First-principles data

| crystal | symmetry | observed | theory | mean atomic volume [Å³ per atom] |
|---|---|---|---|---|
| hexagonal CrNbSi | No. 189 | - | DFT-r2SCAN | 15 |
| tetragonal InMnSc2 | No. 123 | - | DFT-r2SCAN | 21 |
| triclinic C12H32CuLi2O18 | No. 1 | - | r²SCAN+rVV10 | 8 |
| K4CaU3S12 | Im-3m | - | r²SCAN+rVV10 | 27 |
| tetragonal PtCrHf2 | No. 123 | - | DFT-r2SCAN | 17 |
| antiperovskite InLa3N | - | volume 26.96 Å³/atom (diffraction) | r²SCAN+rVV10 | 27 |
| monoclinic ULi2K2Te4 | No. 12 | - | r²SCAN+rVV10 | 32 |
| KPbPSe4 | P21/m | - | r²SCAN+rVV10 | 29 |